First-principles data

trigonal Y₃PtCd₂ (space group P3̄m1) by SevenNet-0 (machine-learned potential) (remark: without LO-TO splitting) -> highest zone-center phonon 137 cm-1
cubic Nb₆PdGa (space group Pm3̄) by MS-B86bl -> formation energy -0.21 eV/atom
tetragonal LaSc₃Co₄Ge₂Si₂ (space group I4mm), (001) plane strained biaxially by -1% by HSE06 -> calculated band gap 0.00 eV
tetragonal BaMg₂Au₃ (space group P4/mmm) by r2SCAN -> formation energy -0.58 eV/atom
rhombohedral InAlO₃ (space group R3c), (0001) plane strained biaxially by -1.5% by SCAN -> hole mass (harmonic mean over directions) 2.148 m_e, energy relative to the unstrained cell 8.394 meV/atom, mean in-plane stress, positive in tension -8.108 GPa
PdAuAl2 (space group P-3m1) by r2SCAN (remark: doubtful: the cell is unstable against strain in DFT) -> elastic constant C11 109.7 GPa, elastic constant C12 129.0 GPa, elastic constant C13 109.2 GPa, elastic constant C44 60.73 GPa
orthorhombic Co₄AgFe (space group Pmm2) by LAK -> density of states within about 0.2 eV of the Fermi level 0.621 states/eV per atom, spin polarisation near the Fermi level -58.77 %, largest spin moment on one atom 3.027 μB
cubic NaVN₂ (space group Fd3̄m) by SG4 -> volume 17.0 Å³/atom
FeRhCo2 (space group P4/mmm) by r2SCAN -> bulk modulus 198 GPa
beta-uranium disilicide (space group P6/mmm), (101̄0) plane strained biaxially by +3% by PET-OMat-S (machine-learned potential) -> volume 18.4 Å³/atom [expt.: unstrained USi2 (P6/mmm): volume = 20.08 Å³/atom (diffraction)]
monoclinic Mg₂GaAl₂ (space group P2/m) by PET-MAD-S 1.6 (machine-learned potential) -> lowest optical phonon at the zone centre (negative if imaginary) 58.39 cm⁻¹
monoclinic SnGe₄Si₇ (space group Cm) by PET-OMat-S (machine-learned potential) -> bulk modulus 72 GPa